DFT results

- Ca1 Sn1 Zn1 [P63mc], under 1.5 GPa: DFT (LDA) volume 21.3 Å³/atom [expt.: Ca1 Sn1 Zn1 (P63mc) at ambient pressure: volume 23.86 Å³/atom (diffraction)]
- As2 Ga3 P2 Sb1 [P3m1], under 4 GPa: DFT-HSE06 volume 22.9 Å³/atom
- TlGa3Al2P6 [P3m1]: DFT-r2SCAN volume 21.4 Å³/atom
- Cu2 Ni1 O4 Si1 [P2/m], uniaxially strained by -0.8% along [001]: DFT-r2SCAN volume 10.0 Å³/atom
- discandium carbide [P-3m1], +1% isotropic strain within the (0001) plane: MS-PBEl volume 18.8 Å³/atom
- Ag1 Au2 Sn1 [I-4m2]: DFT (LDA) volume 18.0 Å³/atom
- Al1 C1 Hf1 Sc2 [P4/mmm]: DFT-PBEsol volume 17.5 Å³/atom
- Ni4N [Pm-3m], -0.8% biaxial strain in the (001) plane: DFT (LDA) volume 9.5 Å³/atom
- Cu1 Sr2 [Pnnm]: DFT-PBEsol volume 38.1 Å³/atom
- Cl4 Cs1 I1 Rb4 [Imm2]: r2SCAN+D3(BJ)-ATM volume 39.6 Å³/atom
- Mg2OS [Pmmn], at 2 GPa: DFT-PBEsol volume 13.5 Å³/atom
- Li1 Se3 V1 [Cm]: DFT-PBEsol (remark: doubtful: it relaxed to a cell whose proportions differ from the given one's by over 8%) volume 24.0 Å³/atom
- CrPdFe2Ni2 [Imm2]: DFT-r2SCAN (remark: not the ground state; doubtful: two programs disagree under PBEsol) volume 12.8 Å³/atom
- Al2 F1 H5 [C2]: PET-OMAD-S (machine-learned potential) volume 8.8 Å³/atom
- Ga4AlN2As3 [R3m], +0.5% biaxial strain in the (0001) plane: DFT (LDA) volume 17.6 Å³/atom
- Mg2Pd3Sn [C2/m]: HSE12 volume 16.4 Å³/atom